Simulation summary

## (100) Ga$_{3}$As$_{2}$Sb surface [#44], 6.2 Å thick
PET-MAD-S 1.6 (machine-learned potential) results
specific surface energy: 0.6 J/m^2

## (100) zirconium titanate surface [#31], 5.8 Å thick
HSE06 results
VBM depth below vacuum: 8.6 eV

## Ge3Si2C [P3m1], Bi substituting for Ge (next to 3 Ge and 1 Si), 1 in 12
PBE results
remark: doubtful: it includes the strain energy of another functional's geometry
energy of substitution: 1.8 eV

## SnSiO$_{4}$ [#4], $\mathrm{Bi_{Sn}}$ defect, 1 of 4 replaced
PBEsol results
cell spin magnetic moment: 1 μ_B
largest local spin magnetic moment μ$_{spin}$: 0.173 μ_B

## GaAl3O6 [R3], neutral Al vacancy (site 2 of 3), 40-atom cell
PBE results
remark: doubtful
calculated widest band gap in the vicinity of the Fermi level: 4.257 eV
lab value: GaAl3O6 (alloy, R-3c): band gap 7.88 eV (film, XPS energy-loss onset)

## alpha-PtO2 [P-3m1], sheet, 4 layers
HSE03 results
VBM depth below vacuum: 8.1 eV

## β-vanadium pentoxide
r2SCAN+rVV10 results
calculated smallest valence-to-conduction band gap at the same k-point: 1.990 eV
lab value: V2O5 (Pmmn): smallest direct gap 2.3 eV (powder, diffuse reflectance)

## MgZn$_{2}$O$_{3}$ [#156], $\mathrm{V_{O}}^{0}$ defect (site 2 of 6), 36 atoms/cell
PBE results
average outward displacement of the defect's nearest neighbors: 0.022 Å
max. displacement of host atoms: 0.034 Å

## (010) GeSc$_{2}$Se$_{2}$Te$_{2}$ surface [#44], 8.5 Å thick
PBEsol results
VBM depth below vacuum: 4.8 eV

## (10-10) Cd$_{2}$SSe surface [#186], 7.3 Å thick
r2SCAN results
mean distance to the closest neighbouring atom: 2.506 Å
vertical distance between the film's topmost and bottommost nuclei: 6.555 Å
min. internuclear distance: 2.398 Å

## TiSnS$_{2}$Se$_{2}$ [#156], $\mathrm{As_{S}}$ defect (next to 3 Sn), 1 of 8 replaced
r2SCAN+rVV10 results
remark: doubtful: the moment doesn't fit the electron count, so bands are partly filled on this k-mesh
cell spin magnetic moment: 0.778 μ_B
largest local spin magnetic moment μ$_{spin}$: 0.178 μ_B

## Ge$_{3}$Si$_{3}$N$_{8}$ [#174], $\mathrm{N_{i}}^{0}$ defect, pure-element reservoirs, 28-atom supercell
LDA results
formation enthalpy: 4.4 eV

## InGa3As2Sb2 [P3m1], (11-20) surface, 10.7 Å film
PBEsol results
EA: 4.0 eV

## orthorhombic tridymite (silica) [#20], (110) face, 13.1 Å thick
PBE results
mean distance to the closest neighbouring atom: 1.603 Å
vertical distance between the film's topmost and bottommost nuclei: 12.03 Å
min. internuclear distance: 1.545 Å

## Cd$_{2}$InGa$_{3}$O$_{8}$ [#166], $\mathrm{N_{O}}$ defect (next to 1 Cd and 3 Ga), 1 of 16 replaced
PBEsol results
calculated widest band gap in the vicinity of the Fermi level: 0.740 eV
calculated E$_{LUMO}$ − E$_{HOMO}$: 0.000 eV

## AlBN2 [P-4m2], In substituting for Al, 1 in 8
SevenNet-l3i5 (machine-learned potential) results
energy of substitution: 4.9 eV